With DFT-r2SCAN, we obtain for Li2MnO2 (space group Immm) (remark: not the ground state; doubtful: the run may have ended in a false, metastable or unconverged electronic or spin state; without LO-TO splitting) a top zone-centre optical mode of 630 cm^-1.
With DFT-PBEsol, we obtain for cubic double perovskite Sr2CrMoO6 a magnetic moment of 0.20 Bohr magnetons per atom.
With DFT-PBEsol, we obtain for CdSiCS (space group P3m1, no. 156) a density of states within about 0.2 eV of the Fermi energy of 0.427 states/eV per atom and an average Fermi velocity of 3.160 10⁵ m/s.
Calculations on ordered Ba0.5Sr0.5Hf0.5Ti0.5O3 (space group Pmmm, no. 47) with optB88-vdW (remark: doubtful: it includes the strain energy of another functional's geometry) yield an energy relative to the P42/mmc ordering of -2.306 meV/atom.
Calculations on InP (indium phosphide) (+2% (001) biaxial strain, out-of-plane dimension fixed) with GFN1-xTB (tight binding) yield a strain-induced change in total energy of 9.273 meV/atom and an average of the two in-plane principal stresses (tension taken as positive) of 2.655 GPa.
Calculations on W2MoO9 (tungsten molybdenum oxide) (space group Cmmm, no. 65) (+2% isotropic strain within the (001) plane) with DFT-PBEsol yield a strain-induced change in total energy of 15.88 meV/atom and an average of the two in-plane principal stresses (tension taken as positive) of 8.526 GPa.
With DFT-PBEsol, we obtain for Si3C2Ge (space group Cmc21) a volume per atom of 13.1 Å^3/atom.
Calculations on TaNbAl6 (space group Cmmm) with DFT-PBEsol yield a cell length a of 5.411 Å, a b of 8.535 Å, a lattice parameter c of 5.411 Å, a theoretical density of 5.792 g/cm³, an avg. NN distance rNN of 2.704 Å and a shortest Al–neighbor distance in the first coordination shell of 2.703 Å.
Calculations on Zn3S2Se (space group Cm, no. 8) (ordered, space group Cm) with PET-OMAD-S (machine-learned potential) yield a volume per atom of 20.2 Å^3/atom.
Calculations on a sheet of Sb2Te3 with LAK yield a lowest Γ-point phonon frequency excluding acoustic modes (imaginary reported as negative) of 27.94 cm^-1.
With DFT-PBEsol, we obtain for VCuI2F (space group C2/m, no. 12) (P = 6 GPa) a volume per atom of 20.0 Å^3/atom.
Calculations on SrS (strontium sulfide) (space group Fm-3m, no. 225) (in the SrSe lattice) with DFT-PBE yield an ε∞ (isotropic average) of 4.480, a long-wavelength index of refraction (isotropic average) of 2.116 and a double refraction (ne − no) of 0.000. When unstrained SrS (Fm-3m) is measured, the refractive index is 2.107 (at 589 nm, tabulated sodium D-line value). When unstrained SrS (rock-salt, Fm-3m) is measured, the electronic permittivity is 4.36.
With DFT-PBE, we obtain for ordered Sc0.6Al0.4N (space group C2/m, no. 12) a volume per atom of 10.4 Å^3/atom.
Calculations on NiCo2Al2 (space group P3m1) with MACE-MPA-0 (machine-learned potential) yield an E_f of -0.22 eV/atom.
With DFT (LDA), we obtain for BiFe2AlO6 (bismuth iron aluminum oxide) (space group R3, no. 146) ([1-100], [0001] shear strain component = +2.4%) a largest local magnetic moment (spin contribution) of 3.881 μ_B.
With DFT-PBEsol, we obtain for ordered InAl0.5Ga0.5Se3 (space group P1, no. 1) (in the In2AlGaS6 lattice) an avg. NN distance rNN of 2.387 Å and a mean distance between the Se site and its first-shell neighbors of 2.480 Å.
With DFT-PBEsol, we obtain for GaAlS3 (space group Cm) an E_f of -0.84 eV/atom.
With DFT-PBE, we obtain for KLi2AuO2 (potassium lithium gold oxide) (space group Ama2, no. 40) a calculated band gap of 1.57 eV.
Calculations on Ca3SiSe (space group Imma, no. 74) with DFT-r2SCAN yield a hole effective mass (harmonic mean over directions) of 0.683 m0.
With rVV10, we obtain for ZrPtAs2Br2 (space group Pm, no. 6) a density of states within about 0.2 eV of the Fermi energy of 0.255 states/eV per atom.
With PBE+D3(BJ), we obtain for ordered Sr0.5Ca1.5ZnN2 (space group Amm2, no. 38) an average electron effective mass of 1.28 m0.
Calculations on the Li-Au-Bi compound Li2AuBi (space group F-43m, no. 216) with PET-OMat-S (machine-learned potential) yield a volume per atom of 19.8 Å^3/atom. In the lab, it shows a volume of 18.38 Å³/atom (diffraction).
Calculations on HgZnSb (mercury zinc antimonide) (space group P4/nmm, no. 129) (in the NaZnSb lattice) with rSCAN yield a density of states within about 0.2 eV of the Fermi energy of 0.390 states/eV per atom.
Calculations on SnZnO2 (space group P4mm) with PBE+D3(BJ) yield a cell length a of 3.888 Å, a lattice parameter c of 4.437 Å, a theoretical density of 5.350 g/cm³ and an avg. NN distance rNN of 2.075 Å.
Calculations on ordered Ga0.875Al0.125As (space group Cm, no. 8) with DFT-r2SCAN yield a hole effective mass (harmonic mean over directions) of 0.107 m0.
With MACE-MPA-0 (machine-learned potential), we obtain for YInAl2O6 (yttrium indium aluminum oxide) (space group P-3m1, no. 164) a volume per atom of 11.7 Å^3/atom.
With DFT (LDA), we obtain for B2 CdAg a bulk modulus B of 114 GPa.
With GW (G0W0 from PBE), we obtain for BaSrHfSnO6 (space group F-43m, no. 216) (+1.5% uniaxial strain parallel to [110]) a calculated band gap of 5.63 eV.
Calculations on BaNi2GeAs (space group C2/m, no. 12) (-1% uniaxial strain parallel to [010]) with DFT-PBE yield a density of states within about 0.2 eV of the Fermi energy of 0.652 states/eV per atom.
Calculations on Co2PdSi6 (cobalt palladium silicide) (space group P-3m1, no. 164) with DFT-r2SCAN (remark: doubtful: it includes the strain energy of another functional's geometry) yield an E_f of -0.34 eV/atom.
With PW91, we obtain for tetragonal WSi2 (space group I4/mmm) (-2.4% biaxial strain in the (001) plane) a volume per atom of 13.2 Å^3/atom. Experiment gives unstrained WSi2 (I4/mmm) a volume of 13.48 Å³/atom (diffraction).
With DFT-PBEsol, we obtain for ScGa2BN4 (space group Pm, no. 6) (in the ScAl2BN4 lattice) a calculated smallest valence-to-conduction band gap at the same k-point of 2.682 eV.